Benchmark for C9H7N3OS (P-1)

Volume: calculated: SevenNet-0+D3(BJ) (machine-learned potential) 10.72 Å³/atom; r²SCAN+rVV10 10.24 Å³/atom; r²SCAN+D3(BJ) 10.36 Å³/atom; rVV10 10.4 Å³/atom; HSE06+D3 10.69 Å³/atom | lab: 10.97 Å³/atom (298 K, diffraction)